DFT results

crystal, symmetry, system, method, remark, result, expt.
CrCo2Ge, P4/mmm, under an applied pressure of 6 GPa, GGA-PBEsol, -, net magnetic moment μ 1.00 Bohr magnetons per atom, -
Cu2ZnSiSSe3, Cm, -, PET-OMat-S (machine-learned potential), -, bulk elastic modulus 67 GPa, -
ZrTaTi6, Amm2, -, MACE-MPA-0 (machine-learned potential), -, wavenumber of the lowest-lying optical phonon at the Brillouin zone centre (negative if imaginary) 45.79 cm-1, -
Ga2TeSe, P3m1, P3m1 order with 0% unlike pairs, r2SCANh, -, computed E_gap 1.41 eV, "GaTe0.5Se0.5 (alloy, monoclinic, C2/m): band gap 1.8 eV (nanostructure, photoluminescence)"
ZrCo5, P6/mmm, -, PBEsol+DMFT, -, largest lasting magnetic moment of any d shell in the paramagnetic regime 0.551 μ_B; largest instantaneous d-shell magnetic moment 1.529 μ_B; QP mass enhancement 1.874, -
HgMnH6, C2/m, -, vdW-DF-cx+SOC, -, DOS within ~0.2 eV of E_F 0.134 states/eV per atom; largest single-site spin moment (m_max) 2.908 μ_B; largest single-atom μ_orb (magnitude) 0.006 μ_B, -
SrCa5Pt3Li3, Cm, -, HSE06 hybrid DFT, "doubtful: the average over energy may be far from the value at the Fermi level itself, and can even change the other way", DOS within ~0.4 eV of E_F 0.454 states/eV per atom, -
YFe2Ge2, I4/mmm, +0.75% biaxial strain in the (001) plane, GGA-PBEsol, doubtful, MAE (positive for easy axis) -0.041 meV atom⁻¹; uniaxial magnetocrystalline anisotropy constant K_u (positive for easy axis) -0.425 MJ/m³, -
COSe, R3m, +3% isotropic strain within the (10-10) plane, TASK, doubtful, hole effective mass (harmonic mean over directions) 3.423 m0, -
Al6S2OSe6, Imm2, -, r2SCAN meta-GGA, doubtful, effective mass of electrons 0.27 m0, -
MnCo2Ir2ZnGa2, P4mm, -, r2SCAN meta-GGA, -, DOS within ~0.2 eV of E_F 0.490 states/eV per atom; electron spin polarization in an energy window around E_F -6.69 %; largest single-site spin moment (m_max) 3.482 μ_B, -
MoRh6Sn, P4/mmm, -2% isotropic strain within the (001) plane, r2SCAN meta-GGA, -, DOS within ~0.2 eV of E_F 0.574 states/eV per atom; strain energy 16.02 meV atom⁻¹; mean biaxial stress (tension positive) -8.987 GPa, -
SrPbTeO6, P312, -, DFT-LDA, -, hole effective mass (harmonic mean over directions) 4.220 m0, -
C5H9NO3S, P1, under an applied pressure of 1.5 GPa, r2SCAN+D3(BJ), -, volume per atom 8.3 Å³/atom, "C5H9NO3S (P1) at ambient pressure: volume 9.70 Å³/atom (298 K, diffraction)"
Li2HgSiSSe3, Cm, -, PET-MAD-S 1.6 (machine-learned potential), -, ΔE_f -0.89 eV/atom, -
Rb4CdZnSn2, C2/m, -, SG4, -, computed lowest direct bandgap 0.442 eV, -
Ti2PdNi3Al2, P3m1, -, PET-OMat-S (machine-learned potential), -, bulk elastic modulus 149 GPa, -
Ti7W6O30, P3, -, BLYP, -, ΔE_f -2.81 eV/atom, -
SnCd4SeTe4, I4/mmm, -, HSE06 hybrid DFT, -, computed E_gap 0.00 eV, -
ε-iron, -, up-up-down spin configuration, GGA-PBEsol, doubtful, largest single-site spin moment (m_max) 0.000 μ_B, "Fe (fcc, Fm-3m): ordered moment 0.7 μB (for Fe, metastable fcc phase)"
Sr2ScInTe4, P2/m, -, TPSS, doubtful: it includes the strain energy of another functional's geometry, ΔE_f -1.27 eV/atom, -
Cs2LiMnCl6, Fm-3m, -, r2SCAN meta-GGA, -, theoretical density 3.462 g/cm3; mean nearest-neighbour (NN) spacing 2.670 Å; lattice parameter along the a axis 10.12 Å; Mn-site bond length averaged over the 6 nearest neighbours 2.413 Å, -
NbWMoSe6, Cm, under an applied pressure of 1 GPa, HSE06+D3(BJ), -, computed E_gap 0.00 eV, -
RhCo2Ru2Al5, P4/mmm, -, HSE06 hybrid DFT, -, computed E_gap 0.00 eV, -